According to DFT-PBEsol, SrNb2C2 (space group P2/m, no. 10) ((001) biaxial strain, ε∥ = -3%, ε⊥ = 0) has a mean density of states in a window of roughly ±0.2 eV centred on EF of 0.630 states/eV per atom, a strain energy of 25.71 meV atom⁻¹ and a ⟨σ∥⟩ (tension positive) of -8.321 GPa.

At the DFT-PBE level, NbRuCoAl (space group P4mm, no. 99) (uniaxially strained by -1% along [001]) shows a mean density of states in a window of roughly ±0.2 eV centred on EF of 0.704 states/eV per atom, a ⟨vF⟩ of 2.877 10⁵ m/s, a strain energy of 1.070 meV atom⁻¹ and a uniaxial stress σ (positive in tension) of -2.808 GPa.

At the LAK level, Ag2In (space group Cm) (+2.4% biaxial strain in the (001) plane, other dimensions held) shows a mean density of states in a window of roughly ±0.2 eV centred on EF of 0.230 states/eV per atom.

At the WC level, TiCrB3 (space group Cmcm, no. 63) (in the unit cell of TiMoB3) shows a mean density of states in a window of roughly ±0.2 eV centred on EF of 0.451 states/eV per atom, a spin polarisation in the vicinity of the Fermi level of 39.81 % and a largest on-site spin moment of 1.272 μ_B.

At the DFT-PBEsol level, face-centered cubic tantalum metal shows a mean density of states in a window of roughly ±0.2 eV centred on EF of 1.199 states/eV per atom and a ⟨vF⟩ of 5.731 10⁵ m/s.

At the DFT-PBEsol level, Co3PdSi4 (space group R3, no. 146) (pressurized to 8 GPa) shows a mean density of states in a window of roughly ±0.2 eV centred on EF of 0.409 states/eV per atom.

At the PBEsol+D3(BJ) level, Sn3Se4Te2 (space group P-3m1, no. 164) (-2% (0001) biaxial strain) (remark: doubtful: the k-mesh, or the interpolation on it, may be too coarse) shows a mean density of states in a window of roughly ±0.2 eV centred on EF of 0.301 states/eV per atom.

According to DFT-r2SCAN, Ge4PbC3 (space group P3m1, no. 156) has a mean density of states in a window of roughly ±0.2 eV centred on EF of 0.193 states/eV per atom.

According to DFT-r2SCAN, WReS2Se2 (space group P-6m2, no. 187) has a mean density of states in a window of roughly ±0.2 eV centred on EF of 0.311 states/eV per atom, a spin polarisation in the vicinity of the Fermi level of 64.78 % and a largest on-site spin moment of 0.744 μ_B.

In experiments on LaCo5 (P6/mmm), the ordered moment is 1.6 μB (for Co, 293 K, time-of-flight neutron powder diffraction). According to DFT-PBEsol, CaCu5-type LaCo5 (space group P6/mmm, no. 191) has a mean density of states in a window of roughly ±0.2 eV centred on EF of 1.575 states/eV per atom, a spin polarisation in the vicinity of the Fermi level of -79.92 % and a largest on-site spin moment of 1.493 μ_B.

At the DFT (LDA) level, TiN (titanium mononitride) shows a mean density of states in a window of roughly ±0.2 eV centred on EF of 0.422 states/eV per atom and a ⟨vF⟩ of 7.059 10⁵ m/s.

According to DFT-PBE, TiTaRu2 (space group P4/mmm) (+1% uniaxial strain along [001]) has a mean density of states in a window of roughly ±0.2 eV centred on EF of 0.777 states/eV per atom, a ⟨vF⟩ of 3.331 10⁵ m/s, a strain energy of 0.254 meV atom⁻¹ and a uniaxial stress σ (positive in tension) of 0.870 GPa.

At the LAK level, Ba2BiNbO6 (space group P4/mmm, no. 123) (in the unit cell of Sr2BiNbO6) shows a mean density of states in a window of roughly ±0.2 eV centred on EF of 0.123 states/eV per atom.

According to DFT-PBEsol, ordered Ta0.5Nb1.5AsN (space group Pmm2, no. 25) has a mean density of states in a window of roughly ±0.2 eV centred on EF of 0.211 states/eV per atom.

According to AM05, TaWCr2P4 (space group Amm2) has a mean density of states in a window of roughly ±0.2 eV centred on EF of 0.450 states/eV per atom.

According to RPBE, B2 IrAl (remark: doubtful) has a mean density of states in a window of roughly ±0.2 eV centred on EF of 0.261 states/eV per atom and a ⟨vF⟩ of 3.758 10⁵ m/s.

According to DFT (LDA), AuCuSn2 (space group P-3m1, no. 164) has a mean density of states in a window of roughly ±0.2 eV centred on EF of 0.308 states/eV per atom and a ⟨vF⟩ of 11.69 10⁵ m/s.

According to DFT (LDA), TiIrPd2Si4 (space group Pm, no. 6) (-1% (001) biaxial strain) has a mean density of states in a window of roughly ±0.2 eV centred on EF of 0.289 states/eV per atom.

At the DFT (LDA) level, GeSb2Te4 (space group R-3m) (+1% uniaxial strain along [1-100]) (remark: doubtful) shows a mean density of states in a window of roughly ±0.2 eV centred on EF of 0.333 states/eV per atom.

At the BLYP level, RhAuSn2 (space group P-3m1, no. 164) shows a mean density of states in a window of roughly ±0.2 eV centred on EF of 0.566 states/eV per atom and a ⟨vF⟩ of 6.737 10⁵ m/s.

According to AM05, ZrNbO4 (space group P-4m2, no. 115) has a mean density of states in a window of roughly ±0.2 eV centred on EF of 0.632 states/eV per atom.

At the DFT-PBE level, a sheet of SnZrS2Te2 (-0.75% in-plane biaxial strain) shows a mean density of states in a window of roughly ±0.2 eV centred on EF of 0.278 states/eV per atom, a strain energy of 1.096 meV atom⁻¹ and a mean in-plane 2D stress (positive = tensile) of -0.515 N/m.

At the DFT (LDA) level, IrPtCoAl3 (space group P4mm, no. 99) (uniaxially strained by -0.8% along [100]) shows a mean density of states in a window of roughly ±0.2 eV centred on EF of 0.362 states/eV per atom.

According to DFT (LDA), TiVCN (space group P4/mmm, no. 123) (uniaxially strained by +3% along [001]) has a mean density of states in a window of roughly ±0.2 eV centred on EF of 0.549 states/eV per atom and a ⟨vF⟩ of 4.726 10⁵ m/s.